InSc2N3 [Cmc21], on the lattice of InGa2N3 by LDA → electron effective mass m* 0.57 m_0
hexagonal molybdenum mononitride (MoN) [#194] by r2SCAN → volume per atom 10.0 Å3/atom [observed: MoN (P63mc): volume = 10.01 Å³/atom (diffraction)]
monoclinic IrV3O8 [#12] by MACE-MPA-0 (machine-learned potential) → lowest optical phonon frequency at Γ (imaginary shown as negative) 81.21 1/cm
orthorhombic MgZn3O4 [#25], -0.8% axial strain in the [100] direction by PBE → electron effective mass m* 0.20 m_0